{"formula": "ordered Sc₀.₆Al₀.₃Ga₀.₁N", "sg": "Amm2, #38", "xc": "PET-OMAD-S (machine-learned potential)", "cell volume per atom [Å³/atom]": 10.3}
{"formula": "NiCu₆ (100)", "sg": "C2/m, #12", "case": "film thickness 12.4 Å", "xc": "DFT (LDA)", "electronic density of states near the Fermi level (within about 0.2 eV) [states/eV per atom]": 0.433}
{"formula": "gallium(II) telluride", "sg": "R3m, #160", "case": "sheet, 3-layer", "xc": "HSE06@PBE", "theoretical min. direct gap [eV]": 1.704, "observed": "GaTe (P63/mmc): smallest direct gap = 1.45 eV (film, optical transmission)"}
{"formula": "β-LiPb", "sg": "Pm3̄m, #221", "case": "neutral Pb vacancy, 32 atoms per supercell", "xc": "DFT-PBE", "electronic density of states near the Fermi level (within about 0.4 eV) [states/eV per atom]": 0.372}
{"formula": "Ta₂NbWO₆", "sg": "Cm, #8", "xc": "DFT-PBE", "remark": "doubtful: it includes the strain energy of another functional's geometry", "formation energy [eV/atom]": -2.01}
{"formula": "ordered Sn₀.₂₅Ge₀.₅Si₀.₂₅O₂", "sg": "C2, #5", "xc": "DFT-PBE", "density [g/cm^3]": 3.546, "mean nearest-neighbour distance [Å]": 1.728, "lattice parameter a [Å]": 7.253, "cell parameter along the b axis [Å]": 7.215, "c lattice constant [Å]": 7.517, "conventional unit-cell parameter β [degrees]": 90.06}
{"formula": "ordered Sb₂Se₀.₅Te₂.₅", "sg": "C2/m, #12", "case": "sheet, 1 monolayer", "xc": "HSE06@PBE", "theoretical min. direct gap [eV]": 1.219}
{"formula": "LiAuS", "sg": "Fddd, #70", "case": "neutral Au vacancy, pure-element reservoirs, 24-atom supercell", "xc": "SevenNet-l3i5 (machine-learned potential)", "defect formation enthalpy ΔH_f [eV]": 0.52}